Simulation summary

We ran DFT (PBEsol) on In₃Ti₄W (P4/mmm) and found that its V/N is 17.8 Å3/atom.
When lithium aluminum selenide (I4̄2d) is calculated with PET-MAD-S 1.6+D3(BJ) (machine-learned potential), the V/N is 22.7 Å3/atom.
We ran MS2 on Hf3Si3N8 (R3) (+3% biaxial strain in the (0001) plane) and found that its V/N is 12.0 Å3/atom.
We ran DFT (PBEsol) on As₂In₃N (Imm2) and found that its V/N is 23.2 Å3/atom.
We ran DFT (PBEsol) on Ag₂CsPS₄ (I4̄2m) and found that its V/N is 23.3 Å3/atom.
When rock-salt YTe (Fm-3m) is calculated with r2SCAN+SOC, the V/N is 29.3 Å3/atom. Experimentally, YTe (Fm-3m) has a volume of 28.57 Å³/atom (diffraction).
When B2 barium selenide is calculated with hybrid DFT (HSE06), the V/N is 31.2 Å3/atom. As measured, BaSe (Fm-3m) has a volume of 35.94 Å³/atom (diffraction).
When As₃NSc₄ (Pm3̄m) is calculated with DFT (PBEsol), the V/N is 17.9 Å3/atom.
When cadmium germanium nitride (R3̄m) is calculated with DFT (r2SCAN), the V/N is 16.4 Å3/atom.
When Ce2FeRuSi2 (P-4m2) is calculated with DFT (PBEsol), the V/N is 18.4 Å3/atom.
When Ca₆I₆O₂S (P3̄1m) is calculated with HSE06+D3(BJ), the V/N is 27.1 Å3/atom.
We ran hybrid DFT (HSE06) on tantalum phosphide (I4₁md) (ε_[110] = +1.6%, uniaxial) and found that its V/N is 15.7 Å3/atom.
When Hf8W (I4/mmm) is calculated with DFT (PBEsol), the V/N is 20.7 Å3/atom.
We ran DFT (r2SCAN) on rock-salt tin(II) telluride (Fm3̄m) (ε_[111] = +1.5%, uniaxial) and found that its V/N is 32.5 Å3/atom. As measured, unstrained SnTe (Fm-3m) has a volume of 31.45 Å³/atom (diffraction).
We ran DFT (r2SCAN) on Cu₄In₂ScTi (P4/mmm) (P4/mmm-ordered, unlike-pair fraction 67%) and found that its V/N is 16.1 Å3/atom.
We ran rev-vdW-DF2 on ZrHfSe4 (P2/m) and found that its V/N is 25.0 Å3/atom.
When BaO₆PbSn₂ (Amm2) is calculated with DFT (PBEsol), the V/N is 13.9 Å3/atom.
When Br₂Cl₂Cs₂F₂Si (Fmmm) is calculated with PET-MAD-S 1.6 (machine-learned potential), the V/N is 30.0 Å3/atom.
We ran DFT (r2SCAN) on LaAlC (Cmcm) and found that its V/N is 18.9 Å3/atom.
When Al4ZrNbO10 (Amm2) is calculated with SevenNet-l3i5 (machine-learned potential), the V/N is 11.4 Å3/atom.
When AgCuGeHgTe₄ (I4̄) (ε_[110] = -0.8%, uniaxial) is calculated with PET-OMAD-S (machine-learned potential), the V/N is 29.7 Å3/atom.
When In₃S₆Sc (R3) is calculated with hybrid DFT (HSE06), the V/N is 21.9 Å3/atom.
We ran DFT (r2SCAN) on Au2AgPd7Sn2 (Cm) and found that its V/N is 16.4 Å3/atom.
We ran DFT (r2SCAN) on ScPt5In2 (I4/mmm) (+0.75% biaxial strain in the (001) plane) and found that its V/N is 16.8 Å3/atom.